Calculated properties

At the r2SCAN level, Ba3MoS6 in Cm shows a calculated band gap of 0.17 eV. At the HSE06 level, rhombohedral O6SnSrTc2 in #146 shows a largest atomic moment of 1.60 μB, a magnetisation of 0.00 T and a lead of parallel spins over the best other order of -258 meV per magnetic atom. According to r2SCAN, cubic CoH7Mg2 in #225 has a net magnetic moment of 0.00 μB/atom. At the r2SCAN+rVV10 level, hexagonal Sc2Se5Sn in #187 shows a net magnetic moment of 0.00 μB/atom. At the HSE06 level, monoclinic Fe4O7Pb in #11 shows a calculated band gap of 3.15 eV. According to r2SCAN, LiYbAlF6 in P-31c has a net magnetic moment of 0.00 μB/atom. According to r2SCAN, tetragonal AgAl2Cr in #123 has a largest atomic moment of 2.48 μB, a magnetisation of 0.00 T, a size of the spin polarisation at Fermi level of 0.00 % and a lead of parallel spins over the best other order of -21 meV per magnetic atom. According to r2SCAN, orthorhombic CoGaGe2 in #63 has a net magnetic moment of 0.10 μB/atom. At the r2SCAN level, the (130) surface of orthorhombic BOV3 in #63 shows a surface energy of 2.05 J/m2. At the r2SCAN level, rhombohedral B4Ir9Mn3 in #160 shows a formation energy of -0.31 eV/atom. At the HSE06 level, hexagonal nickel oxide in #194 shows a calculated least direct gap of 4.49 eV, a density of 6.76 g/cm³ and an energy above competing phases of 79 meV/atom. Experiment gives NiO (Fm-3m) a density of 6.67 g/cm³ (slightly nickel-deficient). Experiment gives NiO (R-3m) a band gap of 4.0 eV (powder, O K-edge x-ray emission and absorption). At the HSE06 level, tetragonal O4Sn2Ti in #135 shows a calculated least direct gap of 2.00 eV. As measured, it has an optical gap of 1.5 eV (roughly, the onset of the photovoltage, at an unstated temperature, by surface photovoltage spectroscopy, on a powder).